First-principles data

When Sr4CaFe2O6S2 (P-4m2) is calculated with r²SCAN, the Neel temperature is 409 K, the mean field temperature is 966 K, the Curie Weiss temperature is -1040 K, the magnon bandwidth is 102 meV and the fastest magnon speed is 42 km/s.

We ran r²SCAN+U on MnO$_{4}$S (Pnma) and found that its Neel temperature is 17 K, its mean field temperature is 21 K, its Curie Weiss temperature is -22 K, its magnon bandwidth is 2.2 meV, its fastest magnon speed is 1.2 km/s and its slowest magnon speed is 0.95 km/s. As measured, MnO4S (Cmcm) has a Néel temperature of 11.5 K (by magnetic susceptibility, on a powder) and a Curie-Weiss temperature of -24 K (magnetic susceptibility).

We ran r²SCAN+U on CsF$_{3}$MnO$_{3}$P (P2$_{1}$) and found that its Neel temperature is 8.3 K, its mean field temperature is 37 K and its Curie Weiss temperature is 36 K.

We ran r²SCAN+U on Al$_{2}$GeNiO$_{6}$ (R3) and found that its Neel temperature is 3.0 K, its mean field temperature is 4.1 K, its Curie Weiss temperature is 1.3 K, its magnon bandwidth is 1.6 meV and its fastest magnon speed is 0.24 km/s.